Calculated properties

When a (0 1 0) slab of orthorhombic CoPtNi (#44) (film thickness 9.1 Å) is calculated with PBE, the magnetic moment per atom is 1.03 Bohr magnetons per atom.
When CrCl3 (C2/m) is calculated with HSE06, the magnetic moment per atom is 0.75 Bohr magnetons per atom. Experiment gives CrCl3 (R-3) a saturation moment per atom of 0.72 μB (in a saturating field, magnetometry).
When a (0001) slab of rhombohedral LiFe<sub>6</sub>Ge<sub>4</sub> (#166) (film thickness 6.4 Å) is calculated with PBEsol (remark: doubtful), the magnetic moment per atom is 1.00 Bohr magnetons per atom.
We ran r2SCAN+rVV10 on the (11-20) surface of Co3Si2 (P-6m2) (3.8 Å film) and found that its magnetic moment per atom is 0.80 Bohr magnetons per atom.